{"formula": "Cs2NaYCl6", "sg": "Fm-3m", "case": "holes", "xc": "HSE06+SOC", "max. power factor/τ (T = 300 K) [×10¹⁰ W/(m K² s)]": 25, "max. power factor/τ (T = 600 K) [×10¹⁰ W/(m K² s)]": 38, "max. power factor/τ (T = 900 K) [×10¹⁰ W/(m K² s)]": 43}
{"formula": "Na6WP4", "sg": "P63mc", "xc": "r²SCAN", "dominant Raman mode frequency [cm⁻¹]": 165, "percentage contribution of the strongest mode to the total integrated Raman intensity": 23, "scattering efficiency of the strongest Raman-active phonon [×10⁻⁹ per cm per sr]": 780, "Raman scattering efficiency integrated over the whole spectrum [×10⁻⁹ per cm per sr]": 3400, "average electronic contribution to the dielectric constant": 5.68}
{"formula": "MgSO4", "sg": "Pnma", "xc": "r²SCAN", "remark": "without LO-TO splitting", "highest phonon wavenumber at q = 0 (without LO–TO splitting) [cm⁻¹]": 1259, "experiment": "highest zone-centre phonon 1256 cm⁻¹ (powder, Raman spectroscopy)"}
{"formula": "Sm4Si2O7S3", "sg": "I41/amd", "xc": "r²SCAN", "phonon contribution to the Helmholtz free energy (T = 50 K) [meV/atom]": 67, "phonon contribution to the Helmholtz free energy (T = 100 K) [meV/atom]": 65, "phonon contribution to the Helmholtz free energy (T = 200 K) [meV/atom]": 53, "phonon contribution to the Helmholtz free energy (T = 298 K) [meV/atom]": 34, "phonon contribution to the Helmholtz free energy (T = 600 K) [meV/atom]": -60, "phonon contribution to the Helmholtz free energy (T = 1000 K) [meV/atom]": -240}
{"formula": "ordered BeSiAs1.5P0.5", "sg": "C2", "xc": "r²SCAN", "mean phonon frequency ⟨ω⟩ for Be atoms [cm⁻¹]": 494, "mean phonon frequency ⟨ω⟩ for Si atoms [cm⁻¹]": 357, "mean phonon frequency ⟨ω⟩ for As atoms [cm⁻¹]": 188, "mean phonon frequency ⟨ω⟩ for P atoms [cm⁻¹]": 314}
{"formula": "CsNaHfO3", "sg": "Cmcm", "case": "at a temperature of 300 K", "xc": "r²SCAN", "lattice thermal conductivity along the a axis within a single 100 nm grain [W/mK]": 2.6, "intragranular κ_lat along the b axis (grain size 100 nm) [W/mK]": 1.6, "κL ∥ c (within one 100 nm grain) [W/mK]": 5.0}
{"formula": "LaSi3N5", "sg": "P212121", "xc": "r²SCAN", "remark": "signs depend on the cell's orientation", "piezo constant e14 [C/m²]": 0.50, "piezo constant e25 [C/m²]": 0.37, "piezo constant e36 [C/m²]": 0.27}
{"formula": "Ca2MgSbN", "sg": "P4/mmm", "case": "holes", "xc": "r2SCAN+SOC", "remark": "The undoped crystal's own electrons and holes change the coefficient by 10 μV/K or more up to 10¹⁹ per cm³ at 300 K, up to 10¹⁹ at 600 K and up to 10²⁰ at 900 K, and the second set's often at heavier doping and lower temperature too. Those values hang on the gap, and on giving electrons and holes the same relaxation time. r2SCAN usually makes a gap too narrow. HSE06 gives these bands a gap of 0.05 eV", "thermopower at 900 K for a doping level of 1e+18 cm⁻³ [μV K⁻¹]": 24, "thermopower at 900 K for a doping level of 1e+19 cm⁻³ [μV K⁻¹]": 52, "thermopower at 900 K for a doping level of 1e+20 cm⁻³ [μV K⁻¹]": 117}